[PBEsol] HfZrTiN₃ (space group #44), +1.5% biaxial strain in the (001) plane: atomic volume = 11.1 Å3/atom
[SevenNet-l3i5 (machine-learned potential)] Ba₂NbSnO₆ (space group #123) (remark: without LO-TO splitting): highest-frequency Γ mode without LO–TO splitting = 554 cm-1
[Vashishta (force field)] 24R-SiC, -1% biaxial strain in the (0001) plane: E_strain = 3.008 meV atom⁻¹, mean in-plane stress σ_∥ (positive = tensile) = -4.762 GPa
[PBE+D3(BJ)] Zn2AsBr (space group P2): hole conductivity effective mass (directional harmonic mean) = 0.271 mₑ
[revTPSS] ordered W₀.₅Mo₀.₅N (space group #156) (remark: doubtful: it includes the strain energy of another functional's geometry): formation energy per atom = -0.35 eV per atom
[WC] Co4GeSi3 (space group P21): calculated VBM–CBM gap = 0.00 eV
[PBEsol] W₂TiVS₈ (space group #35): atomic volume = 18.0 Å3/atom
[MACE-MPA-0 (machine-learned potential)] Si3GeSn2 (space group Imm2), +1% biaxial strain in the (001) plane: atomic volume = 25.4 Å3/atom
[r2SCAN] Ti2CuAl (space group P4/mmm): cell parameter a = 2.817 angstrom, cell parameter along the c axis = 15.19 angstrom, density ρ = 5.130 g cm⁻³, mean nearest-neighbour distance = 2.731 angstrom, shortest Cu–neighbor distance in the first coordination shell = 2.679 angstrom, first-shell Cu bond distance (max.) = 2.817 angstrom
[GFN1-xTB (tight binding)] GeTi₃O₈ (space group #160), +2.4% biaxial strain in the (0001) plane (remark: doubtful): CBM effective mass = 2.25 mₑ
[PBE] Hf3NbO8 (space group P-4m2), +1.6% biaxial strain in the (110) plane, other dimensions held (remark: doubtful: the average over energy may be far from the value at the Fermi level itself, and can even change the other way): average DOS within approximately ±0.4 eV of the Fermi level = 0.260 states/eV per atom
[MS2] Bi2Te3 (space group R-3m), -1.5% biaxial strain in the (0001) plane: calculated VBM–CBM gap = 0.34 eV [measured: unstrained Bi2Te3 (rhombohedral tetradymite, R-3m): band gap = 0.15 eV (spectroscopy)]
[B3PW91] ordered Si₀.₅Ge₀.₅ (space group #156), +3.6% biaxial strain in the (0001) plane, other dimensions held: calculated VBM–CBM gap = 1.12 eV [measured: Si0.5Ge0.5 (alloy, amorphous): optical gap = 1.45 eV (film, hydrogenated a-Si,Ge:H, about 50 at.% Ge, glow discharge, Tauc plot)]
[GLLB-SC] Cu₂O (space group #224): hole conductivity effective mass (directional harmonic mean) = 0.664 mₑ [measured: hole mass = 0.575 m_e (cuprite, time-resolved cyclotron resonance)]
[GFN1-xTB (tight binding)] rock-salt InP (space group #225) (remark: without LO-TO splitting): highest-frequency Γ mode without LO–TO splitting = 236 cm-1 [measured: InP (F-43m): highest zone-centre phonon = 304 cm⁻¹ (at room temperature, by Raman scattering, on a single crystal)]
[PBEsol] GeSiCSn (space group #25), at 5 GPa: cell parameter a = 3.102 angstrom, lattice parameter b = 4.000 angstrom, cell parameter along the c axis = 5.493 angstrom, density ρ = 5.638 g cm⁻³, mean nearest-neighbour distance = 2.077 angstrom, shortest C–neighbor distance in the first coordination shell = 1.858 angstrom